Computed values

TlCl (thallium monochloride) (Fm-3m) was studied in DFT (LDA), where its computed minimum direct band gap equals 2.255 eV. Measurements on TlCl (Pm-3m) find a smallest direct gap of 3.42 eV.

Within WC, substitutional arsenic on the oxygen site (site 1 of 5) in triclinic CaGe2O5 (1 of 20 replaced) (remark: doubtful: it includes the strain energy of another functional's geometry) is found to have an energy of substitution of 6.2 eV.

Within DFT-HSE06, Zn2GeTe4 (I-42m) is found to have a me* of 0.48 m_e.

ordered Cd0.75Zn0.25S (Cc) was studied in DFT-HSE06, where its computed largest gap near EF equals 2.277 eV and its computed electronic gap between occupied and empty levels equals 2.277 eV.

Within DFT-HSE06, substitutional bromine on the selenium site in famatinite-type Cu3AsSe4 (1 of 16 replaced) is found to have a density of electronic states g(E) within roughly 0.4 eV on either side of the Fermi level of 0.238 states/eV per atom.

Substitutional scandium on the zirconium site (site 1 of 2) in MgZr6Sn (P-6m2) (1 of 18 replaced) was studied in DFT-HSE06, where its density of electronic states g(E) within roughly 0.4 eV on either side of the Fermi level equals 0.656 states/eV per atom.

MgBe5NiO8 (Immm) was studied in DFT-PBEsol (remark: doubtful: the cell and its end members may not have kept one structure), where its mixing energy relative to Mg6NiO8 and Be6NiO8 in the Fm-3m structure equals 50.42 meV atom⁻¹.

Sr3Ti2O6 (I4/mmm) was studied in TM (remark: doubtful: it includes the strain energy of another functional's geometry), where its E_f equals -3.0 eV atom⁻¹.

Within SevenNet-l3i5 (machine-learned potential), ZrNi2Si6 (Immm) (remark: doubtful: it relaxed to a cell whose proportions differ from the given one's by over 8%) is found to have a volume per atom of 15 Å3/atom.

Within DFT-PBEsol, CaNi2P4 (Fddd) is found to have a volume per atom of 16 Å3/atom.

The (11-20) surface of HgGaSbTe (R3m) (8.9 Å slab) was studied in r²SCAN+D3(BJ), where its surface energy γ equals 0.4 J/m².

Within HISS, BaSbAs (P21/m) is found to have a computed band gap Eg of 0.0 eV.

The (100) surface of SrTiIr (P4/nmm) (4.3 Å slab) was studied in SCAN+rVV10, where its density of electronic states g(E) within roughly 0.2 eV on either side of the Fermi level equals 0.858 states/eV per atom.

Within PET-OMat-S (machine-learned potential), the (100) surface of CdHg2Se2Te (Cmc21) (13.2 Å slab) is found to have a surface energy γ of 0.1 J/m².

Substitutional platinum on the tantalum site (site 1 of 2) in 6R-tantalum disulphide (R3m) (1 of 8 replaced) was studied in rVV10, where its density of electronic states g(E) within roughly 0.4 eV on either side of the Fermi level equals 0.561 states/eV per atom.

Within SevenNet-0 (machine-learned potential), La2Al2Se (R-3m) is found to have a Voigt–Reuss–Hill shear modulus of 25.92 GPa, a Young's modulus (Voigt–Reuss–Hill average) of 69.18 GPa, a c11 of 103.2 GPa, a c12 of 54.19 GPa, a c13 of 54.64 GPa and a c33 of 93.78 GPa.

Within MGGAC, the (100) surface of LaIrAl3 (I4mm) (6.4 Å slab) is found to have an electron work function of 3.8 eV.

Substitutional palladium on the tin site in NiAs-type SnCu (P63/mmc) (doped with 12.5% palladium) was studied in DFT-PBEsol, where its density of electronic states g(E) within roughly 0.4 eV on either side of the Fermi level equals 0.366 states/eV per atom.

A neutral indium vacancy defect (site 3 of 3) in In3Ga4P6As (Cm) (28-atom cell, μi = μi(pure element)) was studied in DFT-HSE06 (remark: doubtful: it includes the strain energy of another functional's geometry), where its formation enthalpy equals 4.7 eV.

Within DFT-r2SCAN, Zn2GeO4 (zinc orthogermanate) (R-3) is found to have a mass per unit volume of 4.777 g cm⁻³, an average nearest-neighbor distance of 1.807 angstrom, an a of 14.25 angstrom, a lattice constant c of 9.515 angstrom and an average distance from Ge to its 4 nearest neighbors of 1.756 angstrom. When Zn2GeO4 (R-3) is measured, the density is 4.82 g/cm³ (hexagonal) and a = 14.27, c = 9.581 Å (diffraction).

Within DFT-r2SCAN, the (001) surface of Ti2Mo (I4/mmm) (18.9 Å slab) is found to have an average nearest-neighbor distance of 2.682 angstrom, a separation of the film's two opposite outermost atomic planes of 17.06 angstrom and a minimum interatomic distance of 2.651 angstrom.

A neutral Ir-on-Pt antisite (next to 2 Ir and 10 Pt) in IrPt7 (Fm-3m) (32-atom cell) was studied in OFR2, where its density of electronic states g(E) within roughly 0.4 eV on either side of the Fermi level equals 1.485 states/eV per atom.

The (010) surface of SrSbO2Cl (P21/m) (6.2 Å slab) was studied in SCAN+rVV10, where its ionization energy equals 5.5 eV.

Within optB86b-vdW, Ba2YHfO6 (Fm-3m) (remark: doubtful: a missing or small moment may come from starting with too little spin, or none) is found to have a density of electronic states g(E) within roughly 0.4 eV on either side of the Fermi level of 0.807 states/eV per atom.

Substitutional tin on the zirconium site (6-fold site) in Zr3AlC2 MAX phase (1 of 18 replaced) was studied in DFT-PBEsol, where its density of electronic states g(E) within roughly 0.4 eV on either side of the Fermi level equals 0.318 states/eV per atom.

Within MACE-MPA-0 (machine-learned potential), IrRh2NiAl4 (R-3m) is found to have a volume per atom of 13 Å3/atom.

Cu2Sb-type manganese aluminum germanide was studied in DFT-HSE06 (remark: doubtful), where its volume per atom equals 17 Å3/atom. As measured, it has a volume of 15.15 Å³/atom (diffraction).

Within vdW-DF3-opt2, the (100) surface of Cd3Hg2SeTe4 (Imm2) (4.6 Å slab) (remark: doubtful: it includes the strain energy of another functional's geometry) is found to have a surface energy γ of 0.3 J/m².

The (100) surface of CaTaNO2 (I4/mcm) (8.1 Å film) was studied in HSEsol, where its computed band gap Eg equals 2.8 eV. When bulk CaTaNO2 (orthorhombic perovskite, Pnma) is measured, the band gap is 2.47 eV (powder, UV-vis diffuse reflectance).

In5NP2As2 (Cm) was studied in SevenNet-l3i5 (machine-learned potential), where its Debye temperature from elastic constants equals 258.2 K.

BaY2NiO5 (Immm) was studied in r²SCAN+rVV10 (remark: not the ground state), where its net magnetization equals 0.2 Bohr magnetons per atom.

A neutral Rb interstitial in Rb6AlSb3 (P21/m) (40-atom cell, from the pure elements) was studied in DFT-HSE06 (remark: doubtful: it includes the strain energy of another functional's geometry), where its formation enthalpy equals 1.6 eV.